DFT results

Task: estimate the MEAM (force field) result for MnFe₃ (R3̄m, rhombohedral).
Answer: volume 11.9 Å³ per atom

Q: What does DFT-LDA give for C3H3BrN2O3 (P21/m) (+1% biaxial strain in the (001) plane) (remark: doubtful)?
A: The hole mass (harmonic mean over directions) is 2.957 m_e.

Task: estimate the AM05 result for Os₄Ni₅ (I4/mmm, tetragonal).
Answer: calculated band gap 0.00 eV

Q: What does HSE06 hybrid DFT give for AgZn₂GaO₄ (I4̄2m, tetragonal)?
A: The formation energy is -1.38 eV per atom.

Task: estimate the PET-OMAD-S (machine-learned potential) result for Hf5VC6 (C2/m).
Answer: lowest optical phonon at the zone centre (negative if imaginary) 134.9 cm⁻¹

Q: What does MACE-MPA-0 (machine-learned potential) give for AgPt7 (R-3m) (at 5 GPa)?
A: The volume is 15.6 Å³ per atom.

Task: estimate the HSE06 hybrid DFT result for Ir₆Al₅Si (Cmmm, orthorhombic).
Answer: volume 13.3 Å³ per atom

Q: What does GGA-PBEsol give for TaNbN₂ (P3m1, trigonal)?
A: The density of states within about 0.2 eV of the Fermi level is 0.251 states/eV per atom.

Q: What does PET-OMat-S (machine-learned potential) give for IrRu₄Ag₃ (P3m1, trigonal)?
A: The formation energy is 0.10 eV per atom.

Task: estimate the PBEsol+D3 result for ilmenite-type ZnSnO3 (R-3) (-2% uniaxial strain along [0001]).
Answer: volume 11.3 Å³ per atom

Task: estimate the r2SCAN+SOC result for Cr₃PtN (P4̄m2, tetragonal).
Answer: net magnetic moment 0.00 μB per atom

Q: What does HSE06 hybrid DFT give for HgTa₂O₆ (P4₂/mnm, tetragonal) ((001) biaxial strain, ε = -3%)?
A: The volume is 12.4 Å³ per atom.

Task: estimate the HSE06 hybrid DFT result for MgHg₃S₄ (R3m, rhombohedral) (under uniaxial strain of +2% in the [11̄00] direction, other dimensions fixed).
Answer: mean distance to the nearest neighbour 2.538 Å, shortest distance from S to its first shell of neighbours 2.464 Å and longest distance from S to its first shell of neighbours 2.582 Å

Q: What does DFT-LDA give for Cu₂CaGeTe₄ (I4̄, tetragonal) (remark: doubtful: it includes the strain energy of another functional's geometry)?
A: The formation energy is -0.21 eV per atom.

Q: What does evGW0@PBEsol give for ZrMoWO8 (Cm) (-0.75% uniaxial strain along [010])?
A: The calculated smallest direct gap is 5.000 eV.

Q: What does r2SCAN-L give for Pb3CdS2Se2 (R-3m)?
A: The calculated band gap is 0.83 eV.

Task: estimate the HSE06 hybrid DFT result for W₄Cr₉ (R3̄m, rhombohedral) ((0001) biaxial strain, ε = -2.4%).
Answer: calculated band gap 0.00 eV

Q: What does r2SCAN meta-GGA give for rutile-type silicon dioxide?
A: The calculated smallest direct gap is 6.512 eV.
When SiO2 (P42/mnm) is measured, the optical gap is 8.75 eV (single crystal, 290 K, optical absorption threshold).

Q: What does SevenNet-l3i5 (machine-learned potential) give for Hg₄ZnSe₄Te (Imm2, orthorhombic) ((001) biaxial strain, ε = -2%)?
A: The volume is 30.1 Å³ per atom.

Q: What does rev-vdW-DF2 give for Ge₄SiC₅ (R3m, rhombohedral) (at 4 GPa)?
A: The density of states within about 0.2 eV of the Fermi level is 0.163 states/eV per atom.

Task: estimate the GGA-PBEsol result for Ba2ZnO3 (Immm) (+2% uniaxial strain along [100], other dimensions held).
Answer: calculated band gap 0.82 eV

Task: estimate the r2SCAN meta-GGA result for Ca₂PbBiO₆ (R3, rhombohedral) ((101̄0) biaxial strain, ε = -1.5%).
Answer: volume 14.4 Å³ per atom

Task: estimate the HSE06 hybrid DFT result for Na₄TeO₅ (I4, tetragonal) ((110) biaxial strain, ε = +0.5%).
Answer: mean electron effective mass 0.48 electron masses

Q: What does v2-sregTM give for CrFe₃Te₄ (P4̄3m, cubic) ((001) biaxial strain, ε = -3%)?
A: The calculated band gap is 0.00 eV.

Task: estimate the LAK result for NbW₂AlC₂ (P6₃/mmc, hexagonal) (lattice parameters set to ZrW₂AlC₂ values).
Answer: calculated band gap 0.00 eV

Q: What does GGA-PBEsol give for V₆RuCo (Pm3̄, cubic)?
A: The Poisson's ratio (Hill average) is 0.306, the longitudinal speed of sound in a polycrystal is 7.009 km/s, the transverse speed of sound in a polycrystal is 3.706 km/s and the elastic Debye temperature is 529.5 K.

Q: What does MACE-MPA-0 (machine-learned potential) give for Sr₃Sb₂O₈ (R3̄m, rhombohedral) (remark: without LO-TO splitting)?
A: The highest zone-center phonon frequency is 794 cm⁻¹.

Q: What does PET-MAD-S 1.6 (machine-learned potential) give for NaYPo₂ (R3̄m, rhombohedral)?
A: The lowest optical phonon at the zone centre (negative if imaginary) is 69.89 cm⁻¹.

Q: What does WC give for Ti₅Pb₃ (P6₃/mcm, hexagonal)?
A: The density of states within about 0.4 eV of the Fermi level is 1.073 states/eV per atom.

Q: What does r2SCAN+D3(BJ) give for C₇H₅Br₂NO₂ (P1̄, triclinic) (-1% [010] uniaxial strain)?
A: The hole mass (harmonic mean over directions) is 2.796 m_e, the energy relative to the unstrained cell is 0.137 meV/atom and the uniaxial stress, positive in tension is -0.349 GPa.

Q: What does r2SCAN+SOC give for In7Pb5 (Pmm2) (+0.75% biaxial strain in the (001) plane)?
A: The volume is 28.8 Å³ per atom.

Q: What does r2SCANh give for aluminum tetraoxycarbide (Cmc2₁, orthorhombic) (-0.5% [100] uniaxial strain)?
A: The calculated band gap is 5.07 eV.